Simulation summary

crystal & space group & system & theory & remark & result & experimental value \\
\hline
In6AsSb5 & P3m1 & - & HSE & - & theoretical Eg 0.00 eV & - \\
tetragonal Fe2CoNi2 & I4mm & - & EAM (force field) & - & V/N 11.2 Å³ per atom & - \\
orthorhombic MgAgCu & Imma & - & DFT-LDA & - & mean density of states in a window of roughly ±0.2 eV centred on EF 0.383 states/eV per atom & - \\
titanium(IV) oxide (anatase) & - & - & HSE & - & theoretical Eg 3.60 eV & band gap = 3.2 eV (anatase, bulk) \\
rock salt potassium bromide & Fm-3m & - & GGA-PBE & - & V/N 37.7 Å³ per atom & volume = 35.94 Å³/atom (diffraction) \\
Cd5ZnS6 & P3m1 & +0.5% biaxial strain in the (0001) plane & HSE & - & theoretical minimum direct band gap 2.361 eV & - \\
SnSi4C5 & I-4 & - & GFN1-xTB (tight binding) & - & hole eff. mass (directional harmonic avg.) 0.777 m_0; G_Hill 120.3 GPa; Young's modulus E in the Hill approximation 298.9 GPa; elastic stiffness c11 326.7 GPa; elastic stiffness c12 113.1 GPa & - \\
rammelsbergite (nickel diarsenide) & Pnnm & - & r²SCAN+rVV10 & - & theoretical Eg 0.00 eV & band gap = 0.05 eV (β, rammelsbergite, marcasite type, ceramic, thermal gap, approximate, from data at 400-500 K, resistivity vs temperature) \\
orthorhombic Fe3Co2Ni7 & Amm2 & uniaxially strained by -1% along [001] & MACE-MPA-0 (machine-learned potential) & - & V/N 11.1 Å³ per atom & - \\
orthorhombic MgZn2O3 & Imm2 & - & GGA-PBE & without LO-TO splitting & highest-frequency Γ mode without LO–TO splitting 520 cm-1 & - \\
MgZnIn4O8 & F-43m & - & GGA-PBE & doubtful & hole eff. mass (directional harmonic avg.) 1.669 m_0 & - \\
layered lithium niobite & - & under biaxial strain of +1% in the (0001) plane & MACE-MPA-0 (machine-learned potential) & - & V/N 10.3 Å³ per atom & unstrained LiNbO2 (P63/mmc): volume = 9.66 Å³/atom (diffraction) \\
CrSi2 & P6422 & +2.4% uniaxial strain along [0001] & HSEsol & - & theoretical minimum direct band gap 1.630 eV & unstrained CrSi2 (P6222): smallest direct gap = 0.67 eV (optical absorption) \\
Li4Ti3Cr2O12 & P-1 & - & r²SCAN & - & highest spin moment of any atom 2.110 μ_B & - \\
GeZr3O8 & Pmm2 & - & GGA-PBEsol & - & theoretical Eg 2.19 eV & - \\
tetragonal RhAuPb4 & I422 & - & GGA-PBE & - & mean density of states in a window of roughly ±0.2 eV centred on EF 0.538 states/eV per atom & - \\
tetragonal Ba2ZrNbO6 & P4/mmm & - & GGA-PBE & - & mean density of states in a window of roughly ±0.2 eV centred on EF 0.216 states/eV per atom & - \\
Li2MnV3O8 & P31c & - & PBE+U & - & highest spin moment of any atom 4.580 μ_B & - \\
tetragonal Ba2HfPbO6 & I4/m & - & SevenNet-l3i5 (machine-learned potential) & - & G_Hill 29.76 GPa; Young's modulus E in the Hill approximation 83.12 GPa; elastic stiffness c11 223.1 GPa; elastic stiffness c12 77.98 GPa; elastic stiffness c13 92.57 GPa; elastic stiffness c33 230.8 GPa & - \\
tetragonal TaSbO5 & I4mm & pressure: 4.5 GPa & HSE06@PBE & - & theoretical Eg 3.89 eV & - \\
MgCdHF3 & Cmcm & - & HSE03 & - & theoretical minimum direct band gap 6.090 eV & - \\
orthorhombic W3Mo4 & Fmmm & - & GGA-PBE & - & unit cell dimension a 3.173 Å; lattice constant b 4.489 Å; unit-cell edge length c 31.39 Å; ρ 13.89 g/cm3; avg. NN distance rNN 2.741 Å; shortest W–X distance (X in the first shell) 2.748 Å & - \\
Sb2O3 & Pccn & -0.5% biaxial strain in the (010) plane & MACE-MPA-0 (machine-learned potential) & - & total energy per atom referenced to zero strain 0.160 meV per atom; average in-plane stress (tensile positive) -0.272 GPa & - \\
ZnNiPCl & I-4m2 & - & GGA-PBE & - & V/N 17.1 Å³ per atom & - \\